At the phonons at Γ and the response to a field (r2SCAN) level, Ag2InGaO4 [P-3m1, no. 164] shows a static permittivity, as AMSET was given it of 10.0 and a polar phonon's effective energy of 61 meV.
According to strained cells' stresses (r2SCAN), CaAg2SnS4 [P-42m] has a longitudinal modulus, as AMSET was given it of 64 GPa.
At the r²SCAN level, Mn5O8 [C2/m] shows a free path beyond which half of the heat is carried at 300 K by the Boltzmann equation in r2SCAN of 46.2 nm and a share of the heat-carrying phonons' scattering that is by four-phonon collisions at 300 K by the Boltzmann equation in r2SCAN of 5.7 %.
At the r2SCAN+rVV10 level, CsErO2 [P63/mmc, no. 194] (remark: 4f moments left out) shows a net magnetic moment of 0.00 μB/atom.
According to perturbation theory (r2SCAN), Ac3InS6 [Cmc21, no. 36] has an electronic permittivity, as AMSET was given it of 5.2.
At the r²SCAN level, Ga2Te3 [Cc] (remark: without LO-TO splitting) shows a highest zone-center phonon frequency of 233 cm-1.
At the r²SCAN level, Sc2SiSe [I41/amd, no. 141] shows a volume of 20.5 Å³/atom.
At the r²SCAN level, NaLa2RuO6 [P21/c, no. 14] shows a shear modulus of 55 GPa and a Young's modulus of 143 GPa.
At the PBEsol, with HSE06's band energies level, AgAlO2 [P63/mmc] shows an acoustic phonons' share of the electrons' resistance, to the nearest 5% of 25 %, a momentum relaxation time of electrons of 36 fs, an electron mobility from full matrix elements, along the best axis of 220 cm²/(V s), a size of the Seebeck coefficient with 10¹⁸ electrons per cm³, by that model of 390 μV/K, an electrons' density-of-states mass on HSE06's bands of 0.64 mₑ and an electron mobility in the basal plane, where the crystal is tetragonal, trigonal or hexagonal of 71 cm²/(V s).
At the r2SCANh level, Cu2CdSiSe4 [I-42m, no. 121] shows a static dielectric constant of 10.0.
At the r²SCAN level, CaIr2Al10 [Cmcm, no. 63] shows a volume of 16.2 Å³/atom.
At the r²SCAN level, CsAu3Ga2 [Pnma, no. 62] shows a theoretical band gap of 0.00 eV.
At the r²SCAN level, Ti3Ni2Zn3 [P-62m, no. 189] shows a formation energy of -0.31 eV/atom.
Experiment gives YScO3 (cubic sesquioxide, Ia-3) a thermal conductivity of 4.1 W/(m K) (single crystal, undoped). According to HSE, orthorhombic perovskite yttrium orthoscandate has a lattice thermal conductivity along a at 300 K by the Boltzmann equation in HSE06 of 3.54 W/(m K), a lattice thermal conductivity along b at 300 K by the Boltzmann equation in HSE06 of 3.19 W/(m K), a lattice thermal conductivity along c at 300 K by the Boltzmann equation in HSE06 of 3.04 W/(m K), a free path beyond which half of the heat is carried at 300 K by the Boltzmann equation in HSE06 of 22.5 nm, a mean lattice thermal conductivity with one isotope of each element at 300 K by the Boltzmann equation in HSE06 of 3.26 W/(m K) and a share of the heat-carrying phonons' scattering that is by four-phonon collisions at 300 K by the Boltzmann equation in HSE06 of 16.7 %.
At the r²SCAN level, Ba2Sn3O8 [P63mc, no. 186] shows a bulk modulus of 94 GPa.
At the r²SCAN level, the (10-10) surface plane of Rh3CuAl2 [P-3m1, no. 164] shows a surface energy of 2.43 J/m2.
According to Boltzmann equation in PET-MAD, on a structure that the potential relaxed and DFT didn't, weberite calcium pyroantimonate (temperature: 300) has a share of the lattice thermal conductivity that is tunnelling between modes at 300 K by the Boltzmann equation in a learned potential of 12.68 %, a share of the heat-carrying phonons' scattering that is by four-phonon collisions at 300 K by the Boltzmann equation in a learned potential of 13.5 %, a free path beyond which half of the heat is carried at 300 K by the Boltzmann equation in a learned potential of 41.3 nm, a lattice thermal conductivity along a at 300 K by the Boltzmann equation in a learned potential of 5.13 W/(m K), a lattice thermal conductivity along b at 300 K by the Boltzmann equation in a learned potential of 4.89 W/(m K) and a lattice thermal conductivity along c at 300 K by the Boltzmann equation in a learned potential of 4.44 W/(m K).
According to r²SCAN, Ta2Te4O13 [Pc] has a net magnetic moment of 0.00 μB/atom.
At the r²SCAN level, NaCuHfSe3 [Pnma, no. 62] shows a density of 6.24 g/cm³, an energy above competing phases of -20 meV/atom and a cohesive energy of 4.38 eV/atom.
In experiments on KAlF4 (P21/m), the volume is 13.58 Å³/atom (diffraction). According to r²SCAN, KAlF4 [P21/m] has a volume of 13.6 Å³/atom.
According to r2SCAN+rVV10, YSc2Te [Cmcm, no. 63] has a volume of 25.4 Å³/atom.
At the r2SCAN's bands fitted to HSE06's (with spin-orbit coupling) level, chalcopyrite copper aluminium disulphide shows a band gap of the bands used, in HSE06 with spin-orbit coupling of 3.15 eV.
At the r²SCAN level, PbMnO(BO3) [Pnma, no. 62] shows a shear modulus of 32 GPa and a Young's modulus of 82 GPa.
At the r2SCAN+U, harmonic level, olivine-type LiScGeO4 (element: Li) shows a lowest optical phonon at Γ (negative if imaginary) by r2SCAN+U of 64 cm⁻¹, a highest phonon at Γ without the LO shift by r2SCAN+U of 853 cm⁻¹, a lowest phonon among the waves that double the cell (negative if imaginary) by r2SCAN+U of 52 cm⁻¹, a most imaginary phonon (negative, or 0 if there is none) by r2SCAN+U of 0 cm⁻¹, a top of the phonon spectrum by r2SCAN+U of 868 cm⁻¹ and a mean phonon frequency by r2SCAN+U of 384 cm⁻¹.
At the phonons at Γ and the response to a field (r2SCAN) level, ZnGeAsP [Cc] (temperature: 600, bands: hse06, carriers: electrons, doping: 19) shows a static permittivity, as AMSET was given it of 13.4 and a polar phonon's effective energy of 39 meV.
At the r2SCAN with the gap of HSE06, with independent particles level, Pr6IrO12 [R-3, no. 148] shows a film's extinction coefficient k at 193 nm of 0.62 and a film's refractive index n at 193 nm of 2.61.
At the r²SCAN level, the (131) surface of Cs2Te5 [Cmcm] shows a surface energy of 0.16 J/m2.
According to G₀W₀@r2SCAN, silver fluosilicate (Ag2SiF6) [C2/m, no. 12] has a complexity factor of the electrons by G0W0 of 1, an electron mass by G0W0, in the lightest direction of 0.49 mₑ, an electron mass by G0W0, in the heaviest direction of 0.59 mₑ, an assured complexity factor of the electrons by G0W0 of 1 and an assured density-of-states mass of the electrons by G0W0 of 0.54 mₑ.
According to HSE06+D3, delta-LiV2O5 has a net magnetic moment of 0.12 μB/atom.
According to r2SCAN+rVV10, from the optical spectrum, TbAl2Ge2 [P-3m1, no. 164] has a plasma energy of the free electrons of 4.83 eV.
According to HSEsol, TaIBr4 [Pmmn, no. 59] has a theoretical least direct gap of 2.95 eV, a density of 4.12 g/cm³ and an energy above competing phases of 45 meV/atom.
At the r2SCAN+rVV10 level, TiP-type HfAs shows a bulk modulus of 139 GPa.